Simulation summary

[DFT (LDA)] Mo1 N1 Ti1 (I-4m2) (remark: doubtful: it includes the strain energy of another functional's geometry): energy of formation = -1.24 eV/atom
[DFT-r2SCAN] Mo2RhPt (P4mm): elastic Debye temperature = 359.8 K
[DFT-PBEsol] Al2 In1 N3 (P3m1), +1.5% (0001) biaxial strain: strain normal to the (0001) plane = -0.697 %
[PET-OMAD-S (machine-learned potential)] Hg3 S1 Te2 (I-4m2): volume = 31.3 Å³/atom
[MACE-MPA-0 (machine-learned potential)] fluorite-type PtSn2: volume = 23.5 Å³/atom; vs experiment: volume = 22.25 Å³/atom (diffraction)
[DFT-PBEsol] Al2 Cu1 Ti1 (P4/mmm): phonon-limited resistivity at 300 K = 11.3 μΩ cm
[DFT-PBEsol] Al5 Mo1 Ta1 Ti1 (P4/mmm): energy of formation = -0.26 eV/atom
[DFT-PBEsol] Mo2 Ta1 W1 (Fm-3m) (remark: doubtful): phonon-limited resistivity at 300 K = 4.7 μΩ cm
[LAK] Cu1 W1 (P4/nmm): density of states within about 0.2 eV of the Fermi level = 0.444 states/eV per atom, mean Fermi velocity = 4.384 10⁵ m/s
[DFT-PBE] B8 Hf3 Nb1 (P6/mmm): density of states within about 0.4 eV of the Fermi level = 0.178 states/eV per atom, energy of mixing from HfB2 and NbB2 in the P6/mmm structure = 0.258 meV/atom
[DFT-PBEsol] B1 niobium monocarbide, under uniaxial strain of -0.75% in the [001] direction: density = 7.950 g/cm³, mean distance to the nearest neighbour = 2.208 Å, shortest distance from Nb to its first shell of neighbours = 2.208 Å, longest distance from Nb to its first shell of neighbours = 2.227 Å, mean transverse strain = 0.114 %; vs experiment: unstrained NbC (Fm-3m): density = 7780 kg/m³ (298 K)
[DFT-PBEsol] O4 Si1 Sn1 (Cmmm): calculated smallest direct gap = 2.069 eV
[DFT-PBEsol] Cu1 Ru2 Ti1 (P4/mmm): elastic Debye temperature = 409.7 K
[DFT-r2SCAN] Al1 Cu1 (Pmmn): calculated band gap = 0.00 eV; vs experiment: Al1 Cu1 (C2/m): band gap = 0 eV (metallic, no gap)
[DFT-PBEsol] In4 N1 Sb3 (P-43m): volume = 28.8 Å³/atom
[DFT-PBEsol] antifluorite sodium telluride, 2 GPa: volume = 29.3 Å³/atom; vs experiment: Na2Te (Fm-3m) at ambient pressure: volume = 32.60 Å³/atom (diffraction)
[PBE0@PBE] Ba1 Hg1 O2 (R-3m), biaxially strained by -1.5% in the (0001) plane, cell otherwise fixed: calculated smallest direct gap = 4.873 eV
[rSCAN] Ag1 La1 (Pm-3m): density of states within about 0.2 eV of the Fermi level = 0.880 states/eV per atom, mean Fermi velocity = 5.202 10⁵ m/s
[DFT-PBE] Be1 Cd1 S1 Se1 (P3m1): mean electron mass = 0.16 m_e
[PET-OMat-S (machine-learned potential)] Cd1 Si2 (P-3m1): energy of formation = 0.27 eV/atom
[PBE+D3] Al1 In2 P3 (I-4m2): volume = 24.1 Å³/atom
[DFT (LDA)] zinc-blende GaP (F-43m), on the lattice of AlP: mean electron mass = 0.31 m_e; vs experiment: unstrained GaP (zincblende, F-43m): electron mass = 0.35 m_e (X minimum)
[DFT-PBEsol] B2 YIn (remark: without LO-TO splitting): top optical phonon = 134 cm-1
[RPBE] N2 Sr2 Zn1 (I4/mmm), +2.25% (001) biaxial strain: mean electron mass = 0.34 m_e